Computed values

r2SCAN+SOC run on BiSbS3, sheet finished: calculated band gap = 0.85 eV
GGA-PBEsol run on MoOSe (P213) finished: calculated band gap = 0.00 eV
GGA-PBE run on ordered Ga0.75Al0.25P0.5As0.5 (Cm), -0.75% axial strain in the [001] direction finished: calculated band gap = 1.08 eV
HSEsol run on β-tin nitride, (0001) biaxial strain, ε = -2% finished: calculated band gap = 1.48 eV; vs lab value: unstrained Sn3N4 (Fd-3m): band gap = 1.6 eV (powder, soft X-ray absorption and emission spectroscopy)
GGA-PBE run on ZrMoSe5 (Pm), at 2.5 gigapascals finished: calculated band gap = 0.00 eV
LDA run on Sr2RuTiO6 (P4/mmm) finished: calculated band gap = 0.00 eV
GW (G0W0@PBE) run on HfZrO4 (P-4m2), +4.5% shear strain between [001] and [110] finished: calculated band gap = 5.92 eV
HSE run on zircon-type scandium phosphate (I41/amd), (001) biaxial strain, ε = +0.5% finished: calculated band gap = 6.70 eV; vs lab value: unstrained ScPO4 (I41/amd): optical gap = 7.5 eV (powder, exciton peak in VUV luminescence excitation spectrum)
GGA-PBEsol run on ordered AlP0.5As0.5 (P-4m2) finished: calculated band gap = 1.11 eV
HSE06@PBE run on ordered CdS0.25Se0.25Te0.5 (Pm), at 2 gigapascals finished: calculated band gap = 0.83 eV
GGA-PBE run on ordered GaP0.4As0.4Sb0.2 (I-4m2) finished: calculated band gap = 0.24 eV
revTPSS run on ordered WSe0.25Te1.75 (P3m1), -2% axial strain in the [1-100] direction finished: calculated band gap = 0.63 eV
PBE0 run on Mg3SiGe2N6 (P31m), P31m configuration, 33% heteroatomic pairs finished: calculated band gap = 2.51 eV
WC run on NbAlN2 (P3m1), lattice fixed to that of WAlN2 finished: calculated band gap = 0.00 eV
GW (G0W0@PBEsol) run on ordered Mg0.5Zn0.5Se (R3m) finished: calculated band gap = 2.98 eV
rev-vdW-DF2 run on W3ZrSe4Te4 (P3m1) finished: calculated band gap = 0.00 eV